Computed values

## In2GaAlO6 [R3], at 8 GPa
PBEsol results
calculated smallest direct gap: 2.559 eV

## CoNi2Cu [P2/m], -2.4% biaxial strain in the (010) plane
MACE-MPA-0 (machine-learned potential) results
energy relative to the unstrained cell: 14.97 meV/atom
mean in-plane stress, positive in tension: -9.183 GPa

## Zr9Co7In14 [Fm-3m]
PBE results
largest spin moment on one atom: 1.510 μB

## Cu2O [Pn-3m], +3% uniaxial strain along [110]
PBEsol results
volume: 12.8 Å³ per atom
measured: unstrained Cu2O (Pn-3m): volume 12.96 Å³/atom (diffraction)

## rutile WO2 [P42/mnm]
PET-MAD-S 1.6 (machine-learned potential) results
elastic constant C44: 156.6 GPa
Poisson's ratio (Hill average): 0.267

## Cs2SnClI5 [I4mm], at 1 GPa
r2SCANh results
calculated smallest direct gap: 0.925 eV

## B19′ NiTi, -3% biaxial strain in the (010) plane
MEAM (force field) results
remark: doubtful: it relaxed to a cell whose proportions differ from the given one's by over 8%
lowest optical phonon at the zone centre (negative if imaginary): 200.5 cm⁻¹

## CrAsCl [P3m1]
rev-vdW-DF2 results
remark: not the ground state
density of states within about 0.2 eV of the Fermi level: 1.284 states/eV per atom
mean Fermi velocity: 1.590 10⁵ m/s
spin polarisation near the Fermi level: 66.12 %
largest spin moment on one atom: 2.973 μB

## Na12Au2CuAgO8 [Amm2], -1% biaxial strain in the (001) plane
PBE results
mean electron mass: 1.05 electron masses

## BiSbTe3, free-standing 2D crystal, +3% biaxial strain in its plane
PBE+D3 results
ionization potential: 5.41 eV

## InGa3As4 [P-43m]
r2SCAN results
remark: without LO-TO splitting
top optical phonon: 251 cm⁻¹

## NiAu [R-3m], -3% biaxial strain in the (0001) plane
PBE results
density of states within about 0.2 eV of the Fermi level: 1.197 states/eV per atom
mean Fermi velocity: 3.030 10⁵ m/s
spin polarisation near the Fermi level: -64.83 %
largest spin moment on one atom: 0.427 μB
energy relative to the unstrained cell: 23.47 meV/atom
mean in-plane stress, positive in tension: -9.475 GPa